Calculated properties

CuMoO4 (cupric molybdate) (No. 2); r2SCAN meta-GGA; average linear coefficient of thermal expansion (CTE) at 100 K: 9.8 ppm/K; average linear coefficient of thermal expansion (CTE) at 200 K: 13.1 ppm/K; average linear coefficient of thermal expansion (CTE) at 300 K: 14.2 ppm/K; average linear coefficient of thermal expansion (CTE) at 400 K: 14.7 ppm/K; average linear coefficient of thermal expansion (CTE) at 500 K: 14.9 ppm/K
YAG (Y3Al5O12) (Ia-3d); r2SCAN meta-GGA; average linear coefficient of thermal expansion (CTE) at 100 K: 2.2 ppm/K; average linear coefficient of thermal expansion (CTE) at 200 K: 4.9 ppm/K; average linear coefficient of thermal expansion (CTE) at 300 K: 6.5 ppm/K; average linear coefficient of thermal expansion (CTE) at 400 K: 7.4 ppm/K; average linear coefficient of thermal expansion (CTE) at 500 K: 7.9 ppm/K; average linear coefficient of thermal expansion (CTE) at 700 K: 8.4 ppm/K; vs lab value: linear thermal expansion coefficient 8 10⁻⁶/K (298 to 1673 K)
L12 FeNi3 (No. 221); r2SCAN meta-GGA; average linear coefficient of thermal expansion (CTE) at 100 K: 5.4 ppm/K; average linear coefficient of thermal expansion (CTE) at 200 K: 9.2 ppm/K; average linear coefficient of thermal expansion (CTE) at 300 K: 10.3 ppm/K; average linear coefficient of thermal expansion (CTE) at 400 K: 10.7 ppm/K; average linear coefficient of thermal expansion (CTE) at 500 K: 10.9 ppm/K; average linear coefficient of thermal expansion (CTE) at 700 K: 11.1 ppm/K
Mg2GeO4 (Fd-3m); r2SCAN meta-GGA; average linear coefficient of thermal expansion (CTE) at 1000 K: 9.5 ppm/K; average linear coefficient of thermal expansion (CTE) at 1300 K: 9.6 ppm/K
SrAl2O4 (strontium monoaluminate) (No. 4); r2SCAN meta-GGA; average linear coefficient of thermal expansion (CTE) at 1000 K: 9.6 ppm/K; average linear coefficient of thermal expansion (CTE) at 1300 K: 9.7 ppm/K
cobalt nickel silicide (Co7NiSi16) (No. 225); r2SCAN meta-GGA; average linear coefficient of thermal expansion (CTE) at 1000 K: 9.7 ppm/K; average linear coefficient of thermal expansion (CTE) at 1300 K: 9.8 ppm/K
MgS2O7 (magnesium disulfate) (No. 2); r2SCAN meta-GGA; average linear coefficient of thermal expansion (CTE) at 200 K: 7.1 ppm/K; average linear coefficient of thermal expansion (CTE) at 300 K: 8.8 ppm/K; average linear coefficient of thermal expansion (CTE) at 400 K: 9.8 ppm/K; average linear coefficient of thermal expansion (CTE) at 500 K: 10.4 ppm/K; average linear coefficient of thermal expansion (CTE) at 700 K: 11.0 ppm/K; average linear coefficient of thermal expansion (CTE) at 1000 K: 11.5 ppm/K
perovskite zinc metagermanate (No. 62); r2SCAN meta-GGA; average linear coefficient of thermal expansion (CTE) at 1000 K: 10.4 ppm/K; average linear coefficient of thermal expansion (CTE) at 1300 K: 10.5 ppm/K
rhombohedral perovskite lanthanum gallium oxide; r2SCAN meta-GGA; average linear coefficient of thermal expansion (CTE) at 1000 K: 11.2 ppm/K
hafnium germanide (Hf2Ge) (No. 140); r2SCAN meta-GGA; average linear coefficient of thermal expansion (CTE) at 100 K: 5.5 ppm/K; average linear coefficient of thermal expansion (CTE) at 200 K: 7.2 ppm/K; average linear coefficient of thermal expansion (CTE) at 300 K: 7.6 ppm/K; average linear coefficient of thermal expansion (CTE) at 400 K: 7.8 ppm/K; average linear coefficient of thermal expansion (CTE) at 500 K: 7.9 ppm/K; average linear coefficient of thermal expansion (CTE) at 700 K: 8.0 ppm/K
titanium aluminum carbide (Ti3AlC4) (No. 221); r2SCAN meta-GGA; average linear coefficient of thermal expansion (CTE) at 1000 K: 9.7 ppm/K; average linear coefficient of thermal expansion (CTE) at 1300 K: 9.8 ppm/K
monoclinic lutetium nickelate; r²SCAN+U; average linear coefficient of thermal expansion (CTE) at 1000 K: 10.5 ppm/K; average linear coefficient of thermal expansion (CTE) at 1300 K: 10.6 ppm/K
β1-trinickel silicide; r2SCAN meta-GGA; average linear coefficient of thermal expansion (CTE) at 100 K: 5.7 ppm/K; average linear coefficient of thermal expansion (CTE) at 200 K: 9.8 ppm/K; average linear coefficient of thermal expansion (CTE) at 300 K: 11.1 ppm/K; average linear coefficient of thermal expansion (CTE) at 400 K: 11.7 ppm/K; average linear coefficient of thermal expansion (CTE) at 500 K: 11.9 ppm/K; average linear coefficient of thermal expansion (CTE) at 700 K: 12.2 ppm/K; vs lab value: linear thermal expansion coefficient 9 10⁻⁶/K (293 to 643 K)
Si3C (No. 115); r2SCAN meta-GGA; average linear coefficient of thermal expansion (CTE) at 100 K: 0.0 ppm/K; average linear coefficient of thermal expansion (CTE) at 200 K: 1.6 ppm/K; average linear coefficient of thermal expansion (CTE) at 300 K: 3.0 ppm/K; average linear coefficient of thermal expansion (CTE) at 400 K: 3.8 ppm/K; average linear coefficient of thermal expansion (CTE) at 500 K: 4.2 ppm/K; average linear coefficient of thermal expansion (CTE) at 700 K: 4.7 ppm/K
manganese aluminum telluride (MnAl2Te4) (No. 121); r²SCAN+rVV10; average linear coefficient of thermal expansion (CTE) at 1000 K: 8.1 ppm/K; average linear coefficient of thermal expansion (CTE) at 1300 K: 8.1 ppm/K
molybdenum cobalt boride (Mo2CoB2) (No. 71); r2SCAN meta-GGA; average linear coefficient of thermal expansion (CTE) at 100 K: 2.2 ppm/K; average linear coefficient of thermal expansion (CTE) at 200 K: 4.6 ppm/K; average linear coefficient of thermal expansion (CTE) at 300 K: 5.8 ppm/K; average linear coefficient of thermal expansion (CTE) at 400 K: 6.4 ppm/K; average linear coefficient of thermal expansion (CTE) at 500 K: 6.8 ppm/K; average linear coefficient of thermal expansion (CTE) at 700 K: 7.2 ppm/K
Au (gold) (No. 225); r2SCAN meta-GGA; average linear coefficient of thermal expansion (CTE) at 100 K: 17.0 ppm/K; average linear coefficient of thermal expansion (CTE) at 200 K: 18.5 ppm/K; average linear coefficient of thermal expansion (CTE) at 300 K: 18.8 ppm/K; average linear coefficient of thermal expansion (CTE) at 400 K: 19.0 ppm/K; average linear coefficient of thermal expansion (CTE) at 500 K: 19.0 ppm/K; average linear coefficient of thermal expansion (CTE) at 700 K: 19.1 ppm/K; vs lab value: linear thermal expansion coefficient 14.2 10⁻⁶/K (298 K, CRC Handbook value)
copper indium oxide (Cu2In2O5) (No. 33); r2SCAN meta-GGA; average linear coefficient of thermal expansion (CTE) at 1000 K: 7.6 ppm/K; average linear coefficient of thermal expansion (CTE) at 1300 K: 7.7 ppm/K
niobium boride (Nb3B4) (No. 71); r2SCAN meta-GGA; average linear coefficient of thermal expansion (CTE) at 100 K: 1.7 ppm/K; average linear coefficient of thermal expansion (CTE) at 200 K: 3.9 ppm/K; average linear coefficient of thermal expansion (CTE) at 300 K: 5.3 ppm/K; average linear coefficient of thermal expansion (CTE) at 400 K: 6.1 ppm/K; average linear coefficient of thermal expansion (CTE) at 500 K: 6.5 ppm/K; average linear coefficient of thermal expansion (CTE) at 700 K: 7.0 ppm/K; vs lab value: linear thermal expansion coefficient 9.9 10⁻⁶/K (300 to 1300 K)
normal spinel magnesium aluminium oxide; r2SCAN meta-GGA; average linear coefficient of thermal expansion (CTE) at 1000 K: 8.6 ppm/K; average linear coefficient of thermal expansion (CTE) at 1300 K: 8.7 ppm/K
Y2(CN2)3 (C2/m); r2SCAN meta-GGA; average linear coefficient of thermal expansion (CTE) at 1000 K: 9.8 ppm/K
hexagonal niobium diboride; r2SCAN meta-GGA; average linear coefficient of thermal expansion (CTE) at 1000 K: 8.8 ppm/K; average linear coefficient of thermal expansion (CTE) at 1300 K: 9.0 ppm/K
strontium cobalt oxide (SrCo6O11) (No. 194); r²SCAN+U; average linear coefficient of thermal expansion (CTE) at 1000 K: 10.3 ppm/K
MgNi3B2 (P6422); r2SCAN meta-GGA; average linear coefficient of thermal expansion (CTE) at 1000 K: 11.6 ppm/K; average linear coefficient of thermal expansion (CTE) at 1300 K: 11.8 ppm/K